{"compound": "BCl5GeH3PSn", "space_group": "P21/m, monoclinic", "system": "P = 1 GPa", "method": "rVV10", "cell volume per atom [Å³ per atom]": 23.3}
{"compound": "GaIn5Se6", "space_group": "Cm, monoclinic", "system": "biaxially strained by +1% in the (001) plane", "method": "PET-OMAD-S+D3(BJ) (machine-learned potential)", "cell volume per atom [Å³ per atom]": 26.9}
{"compound": "CoIr2PdSi2", "space_group": "P3m1, trigonal", "system": "biaxially strained by -3% in the (0001) plane", "method": "r2SCAN meta-GGA", "cell volume per atom [Å³ per atom]": 13.0}
{"compound": "CrLa2MgO6", "space_group": "R-3, rhombohedral", "system": "biaxially strained by +1.6% in the (0001) plane", "method": "MACE-MPA-0 (machine-learned potential)", "cell volume per atom [Å³ per atom]": 12.4}
{"compound": "FeNi2Se4", "space_group": "C2/m, monoclinic", "system": "FM configuration", "method": "DFT (PBEsol)", "cell volume per atom [Å³ per atom]": 15.6}
{"compound": "Cu3AsSe4", "space_group": "Pm", "method": "r2SCAN meta-GGA", "cell volume per atom [Å³ per atom]": 21.7}
{"compound": "Ag4Sc5Zn", "space_group": "P4/mmm, tetragonal", "system": "-1.5% uniaxial deformation along [110]", "method": "PET-OMAD-S (machine-learned potential)", "cell volume per atom [Å³ per atom]": 18.9}
{"compound": "AlN2Nb3", "space_group": "P63/mmc, hexagonal", "method": "r2SCAN meta-GGA", "cell volume per atom [Å³ per atom]": 13.1}
{"compound": "Ge2Bi2S5", "space_group": "P-3m1", "system": "P-3m1 order with 29% unlike pairs", "method": "r2SCAN+rVV10", "cell volume per atom [Å³ per atom]": 23.2}
{"compound": "AlPd6Y2", "space_group": "C2/m, monoclinic", "method": "r2SCAN meta-GGA", "cell volume per atom [Å³ per atom]": 17.9}
{"compound": "C22F14", "space_group": "C2/m", "method": "r2SCAN+rVV10", "cell volume per atom [Å³ per atom]": 11.8, "experimental value": "volume 12.50 Å³/atom (diffraction)"}
{"compound": "Cu3P (tricopper phosphide)", "space_group": "Pm-3m, cubic", "method": "PBEsol+D3(BJ)", "cell volume per atom [Å³ per atom]": 19.5, "experimental value": "Cu3P (P63cm): volume 12.48 Å³/atom (diffraction)"}
{"compound": "CoIrGeSi3", "space_group": "R3m", "method": "DFT (PBEsol)", "cell volume per atom [Å³ per atom]": 14.3}
{"compound": "As2CaCu6", "space_group": "P4/mmm, tetragonal", "method": "CHGNet 0.3.0 (machine-learned potential)", "remark": "doubtful: it relaxed to a cell whose proportions differ from the given one's by over 8%", "cell volume per atom [Å³ per atom]": 15.3}
{"compound": "Ag3Ga2LaO6", "space_group": "C2/m, monoclinic", "system": "-2% uniaxial deformation along [100]", "method": "r2SCAN meta-GGA", "cell volume per atom [Å³ per atom]": 13.8}
{"compound": "Mo2V3", "space_group": "R-3m, rhombohedral", "system": "-1.5% uniaxial deformation along [11-20]", "method": "DFT (PBEsol)", "cell volume per atom [Å³ per atom]": 13.8}
{"compound": "ordered Hg0.6Zn0.4S", "space_group": "I-4m2, tetragonal", "system": "+0.5% uniaxial deformation along [001]", "method": "PET-OMat-S (machine-learned potential)", "cell volume per atom [Å³ per atom]": 24.1}
{"compound": "IrRu5", "space_group": "Cmmm, orthorhombic", "system": "biaxially strained by -1% in the (001) plane", "method": "PET-OMAD-S (machine-learned potential)", "cell volume per atom [Å³ per atom]": 13.3}
{"compound": "GeF4", "space_group": "I-43m", "method": "DFT-LDA", "cell volume per atom [Å³ per atom]": 13.5, "experimental value": "volume 16.50 Å³/atom (diffraction)"}
{"compound": "2H-TaS2", "space_group": "P63/mmc", "method": "r2SCAN+D3(BJ)", "cell volume per atom [Å³ per atom]": 19.6, "experimental value": "volume 19.18 Å³/atom (diffraction)"}
{"compound": "SrIr2Si2", "space_group": "I4/mmm", "system": "-3% uniaxial strain along [100]", "method": "DFT (PBEsol)", "cell volume per atom [Å³ per atom]": 17.3}
{"compound": "ordered Ge0.5Si0.5O2", "space_group": "Fdd2, orthorhombic", "system": "+1.5% uniaxial deformation along [001]", "method": "r2SCAN meta-GGA", "cell volume per atom [Å³ per atom]": 15.0}
{"compound": "CaO5Pb4", "space_group": "I4/m, tetragonal", "method": "DFT (PBEsol)", "cell volume per atom [Å³ per atom]": 18.0}
{"compound": "Al3GaO8Tl", "space_group": "Cm, monoclinic", "method": "DFT (PBEsol)", "cell volume per atom [Å³ per atom]": 10.6}